* rhombohedral nickel zinc titanium oxide (NiZnTi2O6) (space group R3, #146): DFT-PBEsol cell length a 5.036 Å, c-axis lattice parameter 13.69 Å, density 5.231 g/cm³, ⟨dNN⟩ 1.903 Å, shortest Zn–neighbor distance in the first coordination shell 2.008 Å, longest Zn bond length in the first coordination shell 2.216 Å
* rock-salt LaSb (space group Fm-3m), +0.5% biaxial strain in the (001) plane: PET-OMat-S (machine-learned potential) (remark: without LO-TO splitting) top zone-centre optical mode 110 cm⁻¹
* trigonal Re2S3Te (space group P3m1, #156), lattice parameters set to W2S3Te values: PBE+D3(BJ) D(E) averaged from about 0.2 eV below to about 0.2 eV above EF 0.707 states/eV per atom, spin polarization near the Fermi level 16.74 %, max. atomic spin moment ms 0.444 Bohr magnetons
* cubic C4SiTi3 (space group P-43m, #215): DFT-r2SCAN density 3.660 g/cm³, ⟨dNN⟩ 1.964 Å, cell length a 4.637 Å, average nearest-neighbor distance at the 4-coordinate Ti site 2.039 Å
* orthorhombic Ge4SiSn3 (space group Amm2, #38), uniaxially strained by +0.8% along [001]: PBE+SOC D(E) averaged from about 0.2 eV below to about 0.2 eV above EF 0.091 states/eV per atom
* alpha-GeTe, (0001)-plane biaxial strain: +1%: HSE03 theoretical lowest direct bandgap 0.634 eV
* hexagonal As2Se3V3 (space group P-62m, #189): DFT (LDA) (remark: not the ground state; doubtful: it includes the strain energy of another functional's geometry) formation energy from the elements -0.3 eV/atom
* tetragonal intermetallic SrSnPb2 (space group P4/mmm, #123), at p = 1.5 GPa: DFT-PBE (remark: doubtful) D(E) averaged from about 0.2 eV below to about 0.2 eV above EF 0.396 states/eV per atom, mean carrier speed at the Fermi energy 4.734 10⁵ m/s
* monoclinic Mo4S5Se3 (space group Pm, #6): HSE06@PBE theoretical lowest direct bandgap 1.666 eV
* orthorhombic hafnium zirconium ruthenium nitride (Hf2ZrRuN4) (space group Pmmm, #47), (001)-plane biaxial strain: +0.8%: revTPSS D(E) averaged from about 0.2 eV below to about 0.2 eV above EF 0.337 states/eV per atom
* YSc2InN4 (space group I-4m2), -3% uniaxial strain along [001]: DFT-PBEsol V/N 12 A^3/atom
* half-Heusler PdSbSc (space group F-43m, #216): PET-OMAD-S (machine-learned potential) V/N 21 A^3/atom
* fluorite-type Al2Cu (space group Fm-3m, #225): DFT-r2SCAN (remark: without LO-TO splitting) top zone-centre optical mode 287 cm⁻¹
* tetragonal Br8CuSbSn2 (space group P4mm, #99): rev-vdW-DF2 density 4.589 g/cm³, ⟨dNN⟩ 2.778 Å, cell length a 5.412 Å, c-axis lattice parameter 13.12 Å, average distance from the Br site to the atoms in its nearest-neighbour shell 2.846 Å
* CaGe2O5 (space group P-1), +1.5% uniaxial strain along [010]: DFT-PBE reciprocal of the direction-averaged inverse hole effective mass 2.991 mₑ, total energy per atom referenced to zero strain 1.054 meV/atom, σ_uniaxial (tensile > 0) 2.082 GPa
* orthorhombic GeO4Ti (space group Cmmm, #65): DFT-HSE06 theoretical band-gap energy 2.9 eV
* orthorhombic lead sulfide (PbS) (space group Cmcm, #63): DFT (LDA) V/N 24 A^3/atom; vs experimental value: PbS (Fm-3m): volume 25.98 Å³/atom (200 K, diffraction)
* hexagonal O4SiTi (space group P63mc, #186): MACE-MPA-0+D3(BJ) (machine-learned potential) wavenumber of the lowest-lying optical phonon at the Brillouin zone centre (negative if imaginary) -81.69 cm⁻¹
* Sn2Si4CGe5 (space group Cm): PET-MAD-S 1.6 (machine-learned potential) wavenumber of the lowest-lying optical phonon at the Brillouin zone centre (negative if imaginary) 54.38 cm⁻¹
* Ta6V3Co3C2 (space group Imm2): DFT-PBE formation energy from the elements -0.4 eV/atom
* tetragonal intermetallic Mn3Co3Sn2 (space group P-4m2, #115), (001)-plane biaxial strain: -2.4%: DFT-PBEsol V/N 13 A^3/atom
* orthorhombic Ga2P3Sb (space group Imm2, #44), at p = 8 GPa: TPSS D(E) averaged from about 0.2 eV below to about 0.2 eV above EF 0.351 states/eV per atom
* AlN (space group F-43m), +1.6% biaxial strain in the (001) plane: DFT-r2SCAN wavenumber of the lowest-lying optical phonon at the Brillouin zone centre (negative if imaginary) 639.2 cm⁻¹, ε∞ (isotropic average) 4.284; vs experimental value: unstrained AlN (zinc blende, F-43m): electronic permittivity 4.2
* PbHgSSe (space group Pmm2): DFT-PBEsol formation energy from the elements -0.3 eV/atom
* orthorhombic B3In2N4P (space group Imm2, #44): PET-OMat-S+D3(BJ) (machine-learned potential) bulk elastic modulus 193 GPa
* Pb3SnHf2O9 (space group P4/mmm): DFT-PBEsol V/N 14 A^3/atom
* CaCo2ZrO6 (space group R32), at 3 GPa: DFT-PBEsol V/N 9 A^3/atom
* trigonal GaIn3SSe3 (space group P3m1, #156), (0001)-plane biaxial strain: -0.5%: PBE+D3(BJ) V/N 27 A^3/atom
* orthorhombic hafnium tungsten titanium oxide (HfWTi2O8) (space group Pmmm, #47), (001)-plane biaxial strain: +2.4%: DFT-PBEsol V/N 12 A^3/atom
* monoclinic magnesium zinc oxide (Mg3Zn5O8) (space group Pm, #6): DFT-PBE average nearest-neighbor distance at the 4-coordinate Mg site 1.987 Å
* Mg3CdO4 (space group C2/m): DFT-PBE average nearest-neighbor distance at the 6-coordinate Cd site 2.318 Å
* orthorhombic GeSi3Sn2 (space group Imm2, #44): PBE+D3(BJ) V/N 25 A^3/atom